First-principles data

GeOS in I2<sub>1</sub>2<sub>1</sub>2<sub>1</sub>, orthorhombic | r2SCAN | atomic volume: 20.2 Å^3/atom
Sc<sub>3</sub>NCl<sub>3</sub> in I4<sub>1</sub>32, cubic, wavelength: 1000, thickness: 10 | r²SCAN, from the optical spectrum | free-carrier plasma frequency ω<sub>p</sub>: 2.08 eV
Pb3WN4 in I-43m | r2SCAN | net magnetic moment μ: 0.00 μB/atom
Cs<sub>2</sub>TiMo<sub>3</sub>O<sub>12</sub> in C2, monoclinic | DD-r²SCANH with spin-orbit coupling | calculated energy gap: 6.48 eV
Mg<sub>2</sub>IrAg in P4/mmm, tetragonal | r2SCAN | net magnetic moment μ: 0.00 μB/atom
Re<sub>2</sub>Mn<sub>3</sub>Si in P6<sub>3</sub>/mmc, hexagonal | r2SCAN | atomic volume: 12.4 Å^3/atom
Ba<sub>3</sub>PdSc<sub>2</sub>O<sub>7</sub> in P4/mmm, tetragonal | r2SCAN | net magnetic moment μ: 0.00 μB/atom
Mg<sub>2</sub>BN<sub>2</sub>Cl in P-6m2, hexagonal, temperature: 300 | Boltzmann equation in the hybrid HSE06 | average lattice thermal conductivity at 300 K from the Boltzmann transport equation (HSE06): 9.55 W/m·K | lattice thermal conductivity along the least conductive direction at 300 K (BTE, HSE06): 5.47 W/m·K | lattice thermal conductivity anisotropy ratio κ<sub>max</sub>/κ<sub>min</sub> at 300 K (BTE, HSE06): 2.12 | HSE06-BTE average phonon linewidth normalized by frequency at 300 K: 1.40 % | coherence (tunnelling) conductivity normalised to total κ<sub>L</sub> at 300 K (HSE06 + BTE): 2.36 %
Sn<sub>2</sub>Sb<sub>2</sub>Se<sub>5</sub> in P-3m1, trigonal, temperature: 900, bands: hse06, carriers: holes, doping: 19 | phonons at Γ and the response to a field (r²SCAN) | effective polar phonon frequency in energy units: 19 meV
V2Mo2C3 in I4/mmm | r2SCAN | modulus of elasticity in shear: 189 GPa | E-modulus: 469 GPa
Mo<sub>6</sub>IrGe in Pm-3, cubic | r2SCAN | calculated energy gap: 0.00 eV
(NO<sub>2</sub>)W<sub>2</sub>F<sub>13</sub>(1 0 0) surface in P-1, triclinic | r²SCAN+rVV10 (remark: may be polar) | surface energy: 0.27 J/m^2
3R-MoTe<sub>2</sub> | r²SCAN+rVV10 | formation energy from the elements: -0.30 eV/atom; vs measured: MoTe2 (P21/m): formation enthalpy = -84 kJ/mol (powder, 298.15 K, quoted from O'Hare and Hope)
ScTi4Si2N8 in R-3m | r²SCAN, for the best-conducting or the mean polarisation | energy ħω_pl of the lowest plasma resonance (highest-conductivity or mean polarisation): 1.81 eV
Al5Sb3Te3 in Pmm2 | r²SCAN+rVV10 | net magnetic moment μ: 0.00 μB/atom
SrHo<sub>2</sub>Te<sub>3</sub> in P6<sub>3</sub>/mmc, hexagonal | r2SCAN | formation energy from the elements: -1.65 eV/atom
LiYCd<sub>2</sub>Te<sub>4</sub> in P-3m1, trigonal | r²SCAN+rVV10 | bulk modulus B<sub>0</sub>: 36 GPa
BaPb2Si3O9 in C2/c, (10-1) surface | r2SCAN | ionization potential (IP): 6.25 eV
Sr<sub>3</sub>LaAgMn<sub>2</sub>O<sub>9</sub> in P321, trigonal, double counting: following, kelvin: 600 | r²SCAN+DMFT at 600 K | smaller of the magnetic-ion shares of the valence and conduction band edge states in DMFT, taken as 0 when no gap exists or a wide band sets it: 19 %
Bi2WO6 in Pca21, (111) surface | r2SCAN | surface energy: 0.67 J/m^2
CaAl<sub>2</sub> in P6/mmm, hexagonal | r2SCAN | second-highest principal plasma energy divided by the highest: 0.73 | α<sub>sol</sub> (flat surface): 39 % | plasmonic quality factor −ε<sub>1</sub>/ε<sub>2</sub> at 1064 nm: 1.09 | reflectance at 1064 nm: 53 % | absolute reflectance anisotropy between polarizations at 1064 nm: 59 points
CsAuSiTe3 in P213 | r²SCAN+rVV10 | modulus of elasticity in shear: 8 GPa | E-modulus: 20 GPa
TiV<sub>2</sub>C<sub>3</sub> in P-3m1, trigonal | r2SCAN | calculated density: 5.54 g/cc | cohesive energy per atom: 6.83 eV/atom | electronic DOS g(E<sub>F</sub>): 0.473 per eV per atom
Pa3Ru2RhSn3 in P-62m | r2SCAN | v<sub>F</sub>: 1.74 10⁵ m/s
RbCaI<sub>3</sub> in Pnma, orthorhombic | r²SCAN+rVV10 | atomic volume: 40.8 Å^3/atom
FeGeSi30 in P1 | r2SCAN | net magnetic moment μ: 0.00 μB/atom
TcMnB<sub>2</sub> in I4<sub>1</sub>md, tetragonal | r2SCAN | atomic volume: 9.2 Å^3/atom
Sr<sub>2</sub>CaLa<sub>2</sub>Ce<sub>3</sub>O<sub>12</sub> in Amm2, orthorhombic | r2SCAN | calculated energy gap: 2.35 eV
Ta<sub>11</sub>NiSi<sub>4</sub> in P-1, triclinic | a learned potential, harmonic, on a structure that the potential relaxed and DFT didn't | MLIP-predicted lowest ω<sub>opt</sub>(Γ) (< 0 if imaginary): 53 cm-1 | maximum phonon frequency at Γ from a machine-learned interatomic potential (no NAC): 442 cm-1 | MLIP-predicted frequency of the softest cell-doubling mode (negative for an unstable mode): 41 cm-1 | largest imaginary phonon frequency from a machine-learning potential (given as negative, 0 if none): 0 cm-1 | MLIP maximum phonon frequency: 442 cm-1 | MLIP-predicted mean phonon wavenumber: 195 cm-1
LiTb<sub>3</sub>Ir<sub>2</sub> in P-3m1, trigonal | anisotropic Eliashberg theory in r²SCAN | anisotropic Eliashberg T<sub>c</sub> (r2SCAN): 0.0 K
Mg<sub>4</sub>Be<sub>16</sub>Se<sub>17</sub>S<sub>3</sub> in P-4m2, tetragonal | r²SCAN+rVV10 | modulus of elasticity in shear: 43 GPa | E-modulus: 109 GPa
Mg<sub>11</sub>CdO<sub>12</sub> in P-3m1, trigonal | HSE06 | formation energy from the elements: -2.63 eV/atom